DFT results

NaMnO2 (P2/c) was studied in GGA-PBEsol, where its net moment equals 0.00 μB per atom. When HfC (fcc, Fm-3m) is measured, the density is 12.67 g/cm³. Within GGA-PBEsol, HfC (R3m) is found to have a density of 10.25 g/cm³, a mean distance to the nearest neighbour of 2.148 Å, a lattice constant a of 3.602 Å, a lattice constant c of 90.63 Å and a mean distance from the Hf site to its 4 nearest neighbours of 2.161 Å. Si₂C (P3m1) (P = 6 GPa) was studied in MEAM (force field) (remark: doubtful: it relaxed to a cell whose proportions differ from the given one's by over 8%), where its volume equals 12.1 Å³ per atom. InLiSe (P4/mmm) was studied in GGA-PBEsol (remark: doubtful), where its mean Fermi velocity equals 6.986 10⁵ m/s. ordered In₀.₅Ga₀.₂₅Al₀.₂₅P (Cm) was studied in HSE06@PBE, where its computed smallest direct gap equals 1.974 eV. Experiment gives GaAs (F-43m) a volume of 22.59 Å³/atom (diffraction). Within PET-OMat-S (machine-learned potential), SC16 GaAs (Pa3̄) is found to have a volume of 21.9 Å³ per atom. A nanosheet of HfSn₂S₅Se (biaxially strained in plane by +0.75%) was studied in HSE06@PBE, where its computed smallest direct gap equals 2.059 eV. Within PBEsol+SOC, Pb₂CGe (P4̄m2) is found to have a density of states within about 0.2 eV of the Fermi level of 0.288 states/eV per atom.